Compound; Symmetry; Theory; Remark; Maximum zone-center phonon frequency (no LO-TO splitting) [cm⁻¹]; expt.
c-O2Zr; -; B3LYP; without LO-TO splitting; 567; O2Zr (monoclinic, P21/c): highest zone-centre phonon 753 cm⁻¹ (powder, Raman spectroscopy)
cubic AlSb; -; PET-OMat, harmonic, on a structure that the potential relaxed and DFT didn't; without LO-TO splitting; 304; highest zone-centre phonon 319 cm⁻¹ (infrared reststrahlen reflectivity)
YAG (Y3Al5O12); Ia-3d; PET-OMat, harmonic, on a structure that the potential relaxed and DFT didn't; without LO-TO splitting; 831; highest zone-centre phonon 857 cm⁻¹ (garnet, powder, 300 K, Raman spectroscopy)
cubic cadmium oxide CdO; Fm-3m, cubic; r2SCAN0; without LO-TO splitting; 272; highest zone-centre phonon 262 cm⁻¹ (rocksalt, infrared measurements)